{"formula": "orthorhombic tin(II) oxide", "sg": "Cmce", "xc": "rev-vdW-DF2", "lattice constant a [Å]": 4.600, "lattice constant b [Å]": 5.158, "lattice constant c [Å]": 12.13, "density [g/cm³]": 6.217, "mean distance to the nearest neighbour [Å]": 2.162, "measured": "SnO (P4/nmm): density = 6.5 g/cm³"}
{"formula": "orthorhombic IrCo3", "sg": "Imm2", "xc": "PBEsol", "lattice constant a [Å]": 2.573, "lattice constant b [Å]": 8.139, "lattice constant c [Å]": 4.387, "density [g/cm³]": 13.34, "mean distance to the nearest neighbour [Å]": 2.498, "shortest distance from Co to its first shell of neighbours [Å]": 2.495}
{"formula": "cubic MgTiFe4", "sg": "F-43m", "case": "+1% [111] uniaxial strain", "xc": "PBEsol", "remark": "doubtful", "lattice constant a [Å]": 6.685, "density [g/cm³]": 6.573, "mean distance to the nearest neighbour [Å]": 2.489, "shortest distance from Mg to its first shell of neighbours [Å]": 2.760, "longest distance from Mg to its first shell of neighbours [Å]": 2.912, "mean transverse strain [%]": -0.234}
{"formula": "orthorhombic Na2HgSnS2Te2", "sg": "Fmm2", "case": "+1.5% [001] uniaxial strain", "xc": "HSE06", "lattice constant a [Å]": 8.332, "lattice constant b [Å]": 8.935, "lattice constant c [Å]": 14.03, "density [g/cm³]": 4.352, "mean distance to the nearest neighbour [Å]": 2.615, "shortest distance from Na to its first shell of neighbours [Å]": 2.745}
{"formula": "tetragonal Mn2IrCo2PdGa2", "sg": "P-4m2", "xc": "r2SCAN", "lattice constant a [Å]": 4.209, "lattice constant c [Å]": 5.910, "density [g/cm³]": 10.56, "mean distance to the nearest neighbour [Å]": 2.566, "shortest distance from Ga to its first shell of neighbours [Å]": 2.567, "longest distance from Ga to its first shell of neighbours [Å]": 2.576}
{"formula": "rhombohedral IrCo4Ni2", "sg": "R3m", "case": "(0001)-plane biaxial strain: -1%", "xc": "r2SCAN", "lattice constant a [Å]": 2.526, "lattice constant c [Å]": 42.95, "density [g/cm³]": 11.45, "mean distance to the nearest neighbour [Å]": 2.467, "shortest distance from Co to its first shell of neighbours [Å]": 2.447, "longest distance from Co to its first shell of neighbours [Å]": 2.630}
{"formula": "IrAgCu2Al4", "sg": "P3m1", "case": "-0.8% uniaxial strain along [0001]", "xc": "r2SCAN", "lattice constant a [Å]": 4.203, "lattice constant c [Å]": 7.780, "density [g/cm³]": 7.467, "mean distance to the nearest neighbour [Å]": 2.516, "shortest distance from Cu to its first shell of neighbours [Å]": 2.515, "longest distance from Cu to its first shell of neighbours [Å]": 3.207}
{"formula": "cubic ordered KTa0.75Nb0.25O3", "sg": "Im-3m", "case": "(111)-plane biaxial strain: -2%", "xc": "HSE06", "lattice constant a [Å]": 7.910, "density [g/cm³]": 6.611, "mean distance to the nearest neighbour [Å]": 2.133, "shortest distance from O to its first shell of neighbours [Å]": 1.974, "longest distance from O to its first shell of neighbours [Å]": 1.981, "strain normal to the (111) plane [%]": 1.613}
{"formula": "tetragonal Au5Zn4Ge", "sg": "P4/mmm", "xc": "r2SCAN", "lattice constant a [Å]": 3.183, "lattice constant c [Å]": 15.95, "density [g/cm³]": 13.56, "mean distance to the nearest neighbour [Å]": 2.741}
{"formula": "triclinic C7H9NO2Se", "sg": "P1", "case": "+1.2% [001] uniaxial strain", "xc": "HSE06+D3", "lattice constant a [Å]": 5.170, "lattice constant b [Å]": 8.331, "lattice constant c [Å]": 10.01, "density [g/cm³]": 1.803, "mean distance to the nearest neighbour [Å]": 1.186, "shortest distance from N to its first shell of neighbours [Å]": 1.022}
{"formula": "monoclinic Ta2Se3", "sg": "P2_1/m", "case": "(100)-plane biaxial strain: +1.5%", "xc": "r2SCAN", "lattice constant a [Å]": 6.583, "lattice constant b [Å]": 3.477, "lattice constant c [Å]": 9.410, "density [g/cm³]": 9.569, "mean distance to the nearest neighbour [Å]": 2.578, "shortest distance from Se to its first shell of neighbours [Å]": 2.513, "measured": "Ta2Se3 (P21/m): a = 6.495, b = 3.408, c = 9.206 Å (cell quoted from ICSD 42982, on the paper's own axes); unstrained Ta2Se3 (Mo2S3 type, P21/m): density = 10.04 g/cm³ (X-ray density, X-ray diffraction)"}
{"formula": "tetragonal ordered Mg0.25Zn0.5Hg0.25Te", "sg": "I-4", "xc": "HSE06", "lattice constant a [Å]": 6.343, "lattice constant c [Å]": 12.57, "density [g/cm³]": 5.688, "mean distance to the nearest neighbour [Å]": 2.703}
{"formula": "Pb2SnSeTe2", "sg": "Immm", "xc": "PBEsol", "lattice constant a [Å]": 4.433, "lattice constant b [Å]": 6.314, "lattice constant c [Å]": 13.33, "density [g/cm³]": 7.720, "mean distance to the nearest neighbour [Å]": 3.093}
{"formula": "M-diniobium pentoxide", "sg": "I4/mmm", "case": "-1% [110] uniaxial strain", "xc": "HSE06", "lattice constant a [Å]": 20.30, "lattice constant c [Å]": 3.797, "density [g/cm³]": 4.513, "mean distance to the nearest neighbour [Å]": 1.845, "shortest distance from O to its first shell of neighbours [Å]": 1.754, "longest distance from O to its first shell of neighbours [Å]": 2.013, "measured": "unstrained Nb2O5 (M, I4/mmm): a = 20.44, c = 3.832 Å (X-ray powder diffraction), density = 4.4 g/cm³ (X-ray density)"}
{"formula": "trigonal SrWF6", "sg": "P312", "xc": "PBEsol", "lattice constant a [Å]": 5.461, "lattice constant c [Å]": 5.304, "density [g/cm³]": 4.672, "mean distance to the nearest neighbour [Å]": 2.026, "shortest distance from W to another atom [Å]": 1.971}
{"formula": "Cs2NaSmCl6", "sg": "Fm-3m", "case": "at 4 GPa", "xc": "PBEsol", "lattice constant a [Å]": 10.27, "density [g/cm³]": 3.995, "mean distance to the nearest neighbour [Å]": 2.766, "shortest distance from Cl to its first shell of neighbours [Å]": 2.543, "longest distance from Cl to its first shell of neighbours [Å]": 2.593, "change in volume [%]": -12.69, "measured": "Cs2NaSmCl6 (cubic elpasolite, Fm-3m) at ambient pressure: a = 10.834 Å (300 K)"}
{"formula": "monoclinic CuAsSe4", "sg": "C2/m", "xc": "PBEsol", "lattice constant a [Å]": 11.53, "lattice constant b [Å]": 3.757, "lattice constant c [Å]": 6.441, "density [g/cm³]": 6.501, "mean distance to the nearest neighbour [Å]": 2.530, "β of the conventional cell [°]": 123.7}
{"formula": "trigonal dipraseodymium trioxide", "sg": "P-3m1", "case": "(11-20)-plane biaxial strain: -2.4%", "xc": "PBEsol", "lattice constant a [Å]": 3.736, "lattice constant c [Å]": 5.717, "density [g/cm³]": 7.745, "mean distance to the nearest neighbour [Å]": 2.317, "shortest distance from O to its first shell of neighbours [Å]": 2.270, "longest distance from O to its first shell of neighbours [Å]": 2.617, "measured": "unstrained Pr2O3 (A-type (hexagonal La2O3 type), P-3m1): a = 3.85, c = 6 Å; unstrained Pr2O3 (hexagonal, P-3m1): density = 7.07 g/cm³"}
{"formula": "triclinic YSc2Hf3C5N", "sg": "P1", "xc": "r2SCAN", "lattice constant a [Å]": 5.741, "lattice constant b [Å]": 5.743, "lattice constant c [Å]": 5.780, "density [g/cm³]": 8.408, "mean distance to the nearest neighbour [Å]": 2.291}
{"formula": "tetragonal In4GeS3", "sg": "I4/mmm", "case": "under 2 GPa pressure", "xc": "r2SCAN", "lattice constant a [Å]": 5.570, "lattice constant c [Å]": 11.10, "density [g/cm³]": 6.056, "mean distance to the nearest neighbour [Å]": 2.767, "shortest distance from S to its first shell of neighbours [Å]": 2.775, "longest distance from S to its first shell of neighbours [Å]": 2.801}
{"formula": "monoclinic CrPt3Te8", "sg": "C2/m", "xc": "rev-vdW-DF2", "lattice constant a [Å]": 10.80, "lattice constant b [Å]": 8.074, "lattice constant c [Å]": 8.825, "density [g/cm³]": 9.041, "mean distance to the nearest neighbour [Å]": 2.705, "β of the conventional cell [°]": 127.7}
{"formula": "tetragonal LuMn2Sn2", "sg": "I4/mmm", "xc": "PBEsol", "remark": "not the ground state", "lattice constant a [Å]": 4.162, "lattice constant c [Å]": 11.65, "density [g/cm³]": 8.598, "mean distance to the nearest neighbour [Å]": 2.721, "shortest distance from Sn to its first shell of neighbours [Å]": 2.589, "longest distance from Sn to its first shell of neighbours [Å]": 2.742}
{"formula": "trigonal YScCu2O4", "sg": "P-3m1", "xc": "r2SCAN", "lattice constant a [Å]": 3.384, "lattice constant c [Å]": 11.39, "density [g/cm³]": 4.779, "mean distance to the nearest neighbour [Å]": 1.917, "shortest distance from Y to its first shell of neighbours [Å]": 2.241, "longest distance from Y to its first shell of neighbours [Å]": 2.241}
{"formula": "spinel cadmium indium oxide", "sg": "Fd-3m", "case": "under 4 GPa pressure", "xc": "HSE06", "lattice constant a [Å]": 9.132, "density [g/cm³]": 7.082, "mean distance to the nearest neighbour [Å]": 2.172, "shortest distance from O to its first shell of neighbours [Å]": 2.170, "longest distance from O to its first shell of neighbours [Å]": 2.184, "change in volume [%]": -2.518, "measured": "CdIn2O4 (spinel, Fd-3m) at ambient pressure: a = 9.167 Å, density = 6.92 g/cm³ (powder)"}